DFT results

compound, symmetry, case, method, remark, result, measured
monoclinic PbAgBr₃, "Pm, no. 6", "neutral Br vacancy defect (VBr) (site 1 of 3), 35 atoms per supercell", LC-ωPBE, doubtful, calculated widest gap near the Fermi level 5.791 eV, -
trigonal InSiTe₃, "P3̄1m, no. 162", -, r²SCAN, -, calculated widest gap near the Fermi level 0.649 eV; calculated gap between filled and empty levels 0.649 eV, -
r-BN, R3m, "C substituting for N, 1 in 32", r2SCANh, -, calculated widest gap near the Fermi level 2.975 eV; calculated gap between filled and empty levels 1.948 eV; net spin moment of the cell 1 μB; largest spin moment on one atom 0.288 μB, "undoped BN (3-layer polytype, R3m): optical gap 5.95 eV (8 K, micro-photoluminescence)"
monoclinic disilver carbonate, -, -, DD-r2SCANH, -, calculated widest gap near the Fermi level 2.767 eV; calculated gap between filled and empty levels 2.767 eV, band gap 2.5 eV (monoclinic)
monoclinic SnGa₂In₂O₈, "C2/m, no. 12", "neutral Sn on the In site (SnIn), 39 atoms per supercell", PBEsol, -, calculated widest gap near the Fermi level 1.392 eV; calculated gap between filled and empty levels 0.000 eV, -
PdSeO₃ (palladium(II) selenite), -, "neutral Se vacancy defect (VSe) in a sheet, 40 atoms per supercell", HISS, -, calculated widest gap near the Fermi level 2.918 eV; calculated gap between filled and empty levels 2.918 eV; net spin moment of the cell 2 μB; largest spin moment on one atom 0.687 μB, -
cubic RuBa₂H₆, "Fm3̄m, no. 225", "neutral Ru vacancy defect (VRu), 36 atoms per supercell", LAK, -, calculated widest gap near the Fermi level 1.966 eV; calculated gap between filled and empty levels 0.000 eV, -
CsKCd2Sb2, P-3m1, "Ag substituting for Cd, 1 in 8", CAM-B3LYP, "doubtful: a missing or small moment may come from starting with too little spin, or none", calculated widest gap near the Fermi level 1.363 eV; calculated gap between filled and empty levels 0.000 eV; net spin moment of the cell 0.000 μB; largest spin moment on one atom 0.000 μB, -
monoclinic AuCsI₄O₁₂, "C2, no. 5", -, B3LYP, -, calculated widest gap near the Fermi level 4.019 eV; calculated gap between filled and empty levels 4.019 eV, band gap 2.6 eV
monoclinic KBPO₄F, "Cc, no. 9", "Ga at the B position (GaB), substitution level 1/6", LMBJ, -, calculated widest gap near the Fermi level 9.215 eV; calculated gap between filled and empty levels 9.215 eV, -
monoclinic Cr₅CsS₈, "C2/m, no. 12", "neutral He interstitial (Heᵢ), 28 atoms per supercell", HSE06, not the ground state, calculated widest gap near the Fermi level 1.699 eV; calculated gap between filled and empty levels 1.699 eV; net spin moment of the cell 30 μB; largest spin moment on one atom 3.005 μB, -
rhombohedral AlBiO₃, -, "As at the Al position (AsAl), substitution level 1/8", PBEsol, -, calculated widest gap near the Fermi level 1.661 eV; calculated gap between filled and empty levels 1.661 eV, -
monoclinic Ca₅As₄P₄, "C2/m, no. 12", -, HISS, -, calculated widest gap near the Fermi level 2.003 eV; calculated gap between filled and empty levels 2.003 eV, -
rhombohedral Ga₄In₃P₃As₄, "R3m, no. 160", "Ge at the In position (GeIn) (next to 4 As), substitution level 1/9", rMS-RPBEl, -, calculated widest gap near the Fermi level 0.291 eV; calculated gap between filled and empty levels 0.000 eV, -
Zn3InAlSe6, R3, "neutral Se vacancy (next to 1 Al, 1 In and 1 Zn), 33-atom cell", Hartree-Fock, -, calculated widest gap near the Fermi level 7.743 eV; calculated gap between filled and empty levels 7.743 eV, -
tetragonal TlLi₂I₃, "P4̄m2, no. 115", "Cd at the Tl position (CdTl), substitution level 1/4", r2SCANh, -, calculated widest gap near the Fermi level 1.428 eV; calculated gap between filled and empty levels 0.974 eV; net spin moment of the cell 1 μB; largest spin moment on one atom 0.355 μB, -
monoclinic SnCaK₂O₄, "P2/m, no. 10", -, HSE06, -, calculated widest gap near the Fermi level 3.703 eV; calculated gap between filled and empty levels 3.703 eV, -
rhombohedral SnS₂ (stannic sulfide), "R3̄m, no. 166", "W at the Sn position (WSn) (site 1 of 2), substitution level 1/12", HSE06, -, calculated widest gap near the Fermi level 0.803 eV; calculated gap between filled and empty levels 0.000 eV, "SnS2 (P-3m1): band gap 2.28 eV (single crystal, p-type, halogen-free vapor transport, 5% excess sulfur)"
monoclinic LiInW₂O₈ (lithium indium double tungstate), "C2/c, no. 15", -, PBEsol, -, calculated widest gap near the Fermi level 3.132 eV; calculated gap between filled and empty levels 3.132 eV, -
tetragonal TaLiNa₂S₄, "P4̄2m, no. 111", "Mo at the Ta position (MoTa), substitution level 1/4", HSE06, -, calculated widest gap near the Fermi level 1.813 eV; calculated gap between filled and empty levels 1.282 eV; net spin moment of the cell 1 μB; largest spin moment on one atom 0.752 μB, -
orthorhombic LuAlO₃ (lutetium orthoaluminate), "Imma, no. 74", "neutral Li interstitial (Liᵢ), 40 atoms per supercell", DSH, -, calculated widest gap near the Fermi level 6.207 eV; calculated gap between filled and empty levels 0.571 eV; net spin moment of the cell 1 μB; largest spin moment on one atom 0.114 μB, -
Bi2Si3O9, P63/m, "Au substituting for Si, 1 in 6", PBEsol, -, calculated widest gap near the Fermi level 2.044 eV; calculated gap between filled and empty levels 0.020 eV, -
triclinic GaCuCl₂I₂, "P1, no. 1", "neutral I vacancy defect (VI) (site 2 of 2), 36 atoms per supercell", HSE06, -, calculated widest gap near the Fermi level 1.637 eV; calculated gap between filled and empty levels 1.637 eV; net spin moment of the cell 1 μB; largest spin moment on one atom 0.324 μB, -
monoclinic Al₂Ga₃InN₆, "P2, no. 3", "neutral Ga vacancy defect (VGa) (site 2 of 2), 24 atoms per supercell", DD-PBE0, "doubtful: the run may have ended in a false, metastable or unconverged electronic or spin state", calculated widest gap near the Fermi level 1.025 eV; net spin moment of the cell 1.001 μB; largest spin moment on one atom 0.539 μB, -